Calculated properties

DFT (r2SCAN) run on V3B4 (Immm), at a pressure of 4 GPa finished: mean atomic volume = 8.3 Å^3/atom [expt.: V3B4 (Immm) at ambient pressure: volume 8.62 Å³/atom (295 K, diffraction)]
DFT-LDA run on NbMn4Co (F-43m) finished: N(E) within ~0.2 eV of EF = 0.899 states/eV per atom, largest atomic spin magnetic moment = 0.001 Bohr magnetons
hybrid DFT (HSE06) run on Cd3SbCl3 (Pm) finished: theoretical Eg = 1.24 eV
hybrid DFT (HSE06) run on FeSeO (P21/c), ε_biax = -1.2% in the (100) plane finished: theoretical direct gap Eg,dir = 3.015 eV, elastic strain energy = 4.115 meV atom⁻¹, mean biaxial stress (tension positive) = -4.491 GPa
DFT (PBEsol) run on MnPdIrFe (I-4m2) finished: mean atomic volume = 13.2 Å^3/atom
LAK run on NbB12 (Fm-3m) finished: N(E) within ~0.4 eV of EF = 0.141 states/eV per atom
DFT (r2SCAN) run on SnHg2Mg3Se6 (C2) finished: mean atomic volume = 22.9 Å^3/atom
DFT (r2SCAN) run on ordered W0.75Mo0.25N (Fmm2) finished: a = 5.722 Å, b lattice parameter = 11.53 Å, lattice parameter c = 9.920 Å, volumetric mass density = 14.28 g cm⁻³, average nearest-neighbor distance ⟨dNN⟩ = 2.177 Å
PET-OMAD-S (machine-learned potential) run on ReRh3As4 (Pm), ε_biax = +1% in the (001) plane finished: elastic strain energy = 2.415 meV atom⁻¹, mean biaxial stress (tension positive) = 2.498 GPa
LMBJ run on PbGeO3 (Pmmn) finished: electron band mass = 0.48 m_0
DFT-LDA run on WPbBa2O6 (C2/m) (remark: doubtful: it includes the strain energy of another functional's geometry) finished: E_f = -2.65 eV per atom
DFT (r2SCAN) run on Pb2P2O7 (C2/m) finished: electron band mass = 0.66 m_0
DFT (PBEsol) run on LiBGeO4 (I-4) finished: minimum optical phonon frequency ω_min at the Γ point (imaginary modes negative) = 230.9 cm^-1, ε∞ (isotropic average) = 3.051, orientationally averaged refractive index in the long-wavelength limit = 1.747, optical birefringence (extraordinary minus ordinary) = 0.014 [expt.: refractive index 1.6857 (at 589 nm, middle principal value)]
r2SCAN+D3(BJ) run on C6H6Se4 (P21), at a pressure of 1.5 GPa finished: mean atomic volume = 12.6 Å^3/atom
hybrid DFT (HSE06) run on Ta6C3N (R3) finished: theoretical Eg = 0.00 eV
DFT (PBEsol) run on InScPt2Ga2 (P-3m1), at 2.5 GPa finished: mean atomic volume = 16.6 Å^3/atom